Computed values

## SrNiCuZn [R3m], Cd substituting for Zn, 1 in 8
vdW-DF2 results
DOS near E_F (about ±0.4 eV): 0.488 states/eV per atom

## La3GeS2 [P-3m1], (11-20) surface, 6.4 Å film
SOGGA results
vacuum work function: 2.93 eV

## trigonal Ta2WCN2 [P3m1], neutral N-site vacancy (next to 3 Ta and 3 W), 24-atom host supercell
r2SCAN+rVV10 results
DOS near E_F (about ±0.4 eV): 0.283 states/eV per atom

## V6CrRu5 [Immm]
HSE06 hybrid DFT results
formation energy: -0.31 eV/atom

## hexagonal TiTe2 [P6_3mc], 2D sheet, 4 layers thick
r2SCAN meta-GGA results
theoretical E_gap: 0.00 eV
experiment: bulk TiTe2 (P-3m1): band gap 0 eV (metallic, no gap)

## InAl5P4Sb2 [P1], Te substituting for P (site 2 of 4), 1 in 12
r2SCAN meta-GGA results
substitution energy E_sub: 1.31 eV

## monoclinic Ba2ZnNAs [P2_1/m], Al replacing Zn, 1 of 8 replaced
AM05 results
remark: doubtful: it includes the strain energy of another functional's geometry
substitution energy E_sub: -0.35 eV

## Zn2VO4 [C2/m], (100) surface, 5.1 Å film
DFT (PBEsol) results
VBM depth below vacuum: 4.23 eV

## TaTiNi10 [C2/m]
SOGGA results
atomic volume: 11.1 Å³ per atom

## hexagonal Mg15Y [P-6m2], Cd replacing Mg (site 1 of 5), 1 of 45 replaced
PET-OMat-S (machine-learned potential) results
substitution energy E_sub: -0.26 eV

## Tc2P3 [C2/m]
r2SCAN+rVV10 results
DOS near E_F (about ±0.4 eV): 0.290 states/eV per atom

## tetragonal Ru3Ir2NiAl2 [P4/mmm]
SevenNet-0 (machine-learned potential) results
formation energy: -0.28 eV/atom

## cubic Ba2SnBiO6 [Fm-3m]
MACE-MPA-0 (machine-learned potential) results
longitudinal acoustic velocity (polycrystalline average): 5.281 km/s
S-wave velocity of the polycrystalline material: 3.030 km/s
Debye characteristic temperature from elastic data: 397.6 K

## tetragonal Ca2PdIn [P4/mmm], (110) slab, 5.0-Å-thick slab
PET-OMat-S (machine-learned potential) results
surface energy: 0.60 J/m²

## monoclinic Ti3Ga2 [C2/m]
PBEsol+DMFT results
maximum dynamically screened moment of a d shell in the paramagnetic state: 0.286 μ_B
maximum instantaneous local moment of a d shell: 1.663 μ_B
quasiparticle mass enhancement factor m*/m_b: 1.276

## tetragonal BaMgAsH [P4/nmm]
PET-OMat-S (machine-learned potential) results
remark: without LO-TO splitting
highest Γ-point phonon frequency: 803 cm-1